HSE gives BaTa2O6 (space group P4/mmm) an enthalpy of formation of -3.1 eV per atom.
GGA-PBEsol gives ordered Sc₀.₅Al₀.₅N (space group Cmmm) (remark: without LO-TO splitting) a highest-frequency Γ mode without LO–TO splitting of 673 cm⁻¹.
DFT-LDA gives CaSb₂ (space group P2₁/m) an average volume per atom of 27 Å3/atom.
PET-MAD-S 1.6+D3(BJ) (machine-learned potential) predicts that BaSe₂S (space group Cc) (remark: doubtful: it relaxed to a cell whose proportions differ from the given one's by over 8%) has an average volume per atom of 33 Å3/atom.
PET-OMat-S (machine-learned potential) gives ordered MgSe₀.₂₅Te₀.₇₅ (space group R3m) (remark: without LO-TO splitting) a highest-frequency Γ mode without LO–TO splitting of 295 cm⁻¹.
HSE gives LaZnGa₂ (space group R3̄m) (constrained to the LaAuGa₂ lattice) a density of electronic states g(E) within roughly 0.2 eV on either side of the Fermi level of 0.312 states/eV per atom and an avg. Fermi velocity vF of 6.621 10⁵ m/s.
mTASK predicts that Mg₃BeH₄F₄ (space group C2) (remark: doubtful) has an electron band mass of 0.98 m0.
r²SCAN predicts that BaSrTiTe₂Se₂ (space group P2₁) has a largest normal-mode wavenumber at the simulation cell's Brillouin-zone center of 366.8 cm⁻¹.
SevenNet-0 (machine-learned potential) gives Lu₆WS₁₂ (space group R3̄) (remark: without LO-TO splitting) a highest-frequency Γ mode without LO–TO splitting of 386 cm⁻¹.
GGA-PBEsol gives MgCdSn₂P₄ (space group I4̄) a bulk modulus K of 63 GPa.
GGA-PBEsol gives V₂Fe₃Al (space group P4/mmm) a C13 of 152.7 GPa, a C33 of 377.6 GPa, a C44 of 112.0 GPa, a largest local magnetic moment (spin contribution) of 0.842 μB, a polycrystalline Poisson's ratio ν (Hill average) of 0.288 and a polycrystalline longitudinal elastic wave velocity vl of 7.252 km s⁻¹.
HISS gives MnSi₂ (space group P6₄22) a magnetization M of 1.0 Bohr magnetons per atom.
When unstrained HgCdC4N4S4 (I-4) is measured, the band gap is 3.27 eV. SCAN0 gives HgCdC₄N₄S₄ (space group I4̄) (uniaxial [100] strain of +1.5%) a calculated min. direct gap of 4.609 eV.
N12-SX predicts that Hf₂CuGa (space group Fm3̄m) has a density of electronic states g(E) within roughly 0.2 eV on either side of the Fermi level of 0.211 states/eV per atom.
GGA-PBEsol predicts that Ti2TaAl5 (space group Pmmm) has a bulk modulus K of 127 GPa.
HSE predicts that LaScPt₂ (space group Amm2) (constrained to the LaYPt₂ lattice) has a calculated band gap of 0.0 eV.